First-principles data

At the PET-OMat-S (machine-learned potential) level, ordered Ta0.5Nb0.5O2 (P-421m) shows an elastic constant C44 of 69.06 GPa.
In experiments on unstrained LaCuOSe (P4/nmm), the volume is 18.19 Å³/atom (diffraction). At the AM05 level, LaCuOSe (P4/nmm) (-1.5% biaxial strain in the (110) plane) shows a volume of 17 Å³ per atom.
Experimentally, unstrained Mn2Sb (P4/nmm) has a volume of 18.17 Å³/atom (diffraction). According to SevenNet-l3i5 (machine-learned potential), tetragonal Mn2Sb (-1.6% biaxial strain in the (001) plane) has a volume of 16 Å³ per atom.
According to GGA-PBE, a two-dimensional (2D) nanosheet of ordered SnS0.5Se0.5 (remark: doubtful) has an ionization potential of 4.4 eV.
According to SevenNet-0 (machine-learned potential), ZnPbAl (P4mm) has a lowest optical phonon at the zone centre (negative if imaginary) of 21.37 cm⁻¹.
At the PET-MAD-S 1.6 (machine-learned potential) level, ordered Ge0.2Si0.8C (R3m) shows a shear modulus (Hill average) of 170.3 GPa, a Young's modulus (Hill average) of 398.9 GPa, an elastic constant C11 of 464.1 GPa, an elastic constant C12 of 91.51 GPa, an elastic constant C13 of 51.97 GPa and an elastic constant C33 of 499.7 GPa.
According to RPBE, Cd3HgZn2S6 (Cm) has a hole mass (harmonic mean over directions) of 0.406 m_e.
According to MACE-MPA-0 (machine-learned potential), PbSrHfNbO6 (F-43m) (-1% biaxial strain in the (001) plane) has an energy relative to the unstrained cell of 2.927 meV/atom and a mean in-plane stress, positive in tension of -3.383 GPa.
According to GGA-PBE, LaLuAl2O6 (P4/mmm) (at 6 GPa) has a lattice constant a of 5.254 Å, a lattice constant c of 3.697 Å, a density of 7.547 g/cm³, a mean distance to the nearest neighbour of 2.004 Å, a shortest distance from La to its first shell of neighbours of 2.627 Å and a longest distance from La to its first shell of neighbours of 2.656 Å.
Experimentally, NiCO3 (R-3c) has an ordered moment of 1.9 μB (for Ni, at 4.5 K, by neutron diffraction, on a powder). At the PBE+U level, NiCO3 (R-3c) shows a largest spin moment on one atom of 1.822 μB.
According to GGA-PBEsol, TaAsO (C2/m) has a density of 7.498 g/cm³, a mean distance to the nearest neighbour of 2.099 Å, a lattice constant a of 18.61 Å, a lattice constant b of 3.795 Å, a lattice constant c of 7.369 Å and a β of the conventional cell of 112.2 °.
At the PW91 level, Pb5C4Ge (R3m) shows a density of states within about 0.2 eV of the Fermi level of 0.196 states/eV per atom.
According to MACE-MPA-0 (machine-learned potential), ZrTaSi (Pnma) has a volume of 18 Å³ per atom.
In experiments on LiMnO2 (Pmmn), the ordered moment is 3.69 μB (for Mn, at 11 K, by neutron diffraction, on a powder). At the HSE06 level, o-LiMnO2 (+1.5% biaxial strain in the (010) plane) (remark: doubtful: differences from other cells or methods may come from unequal k-meshes, smearings or other settings) shows a largest spin moment on one atom of 3.273 μB.
According to PET-MAD-S 1.6 (machine-learned potential), HfSi5N8 (Pm) has a volume of 11 Å³ per atom.
According to mBJ, Ga3AlIn2N6 (P31m) has a hole mass (harmonic mean over directions) of 0.594 m_e.
At the PET-OMAD-S (machine-learned potential) level, Mg3Sn (Pm-3m) shows a lowest optical phonon at the zone centre (negative if imaginary) of 152.3 cm⁻¹.
At the MS2 level, NaLaHfSnO6 (I-4) (-0.8% uniaxial strain along [110]) shows a mean electron mass of 0.64 electron masses.
According to LDA (VWN), Sc2BiO4I (P4/mmm) has a mean electron mass of 0.86 electron masses.
At the GGA-PBE level, rhombohedral BaTiO3 (R3m) (-1.5% uniaxial strain along [0001]) shows a mean transverse strain of 0.141 %.
At the GGA-PBE level, ordered ZnS0.625Se0.375 (P3m1) shows a mean electron mass of 0.14 electron masses.
According to LDA, ordered InSe0.75S0.25 (P-6m2) (remark: doubtful: the gap is so narrow that the bands may be crossed or inverted) has a calculated smallest direct gap of 0.102 eV.
When BeSe (F-43m) is measured, the bulk modulus is 92.2 GPa. At the GGA-PBE level, wurtzite BeSe (P63mc) shows a bulk modulus of 75 GPa.
At the PBE+D3(BJ) level, InGaBiBr (P63mc) shows a volume of 33 Å³ per atom.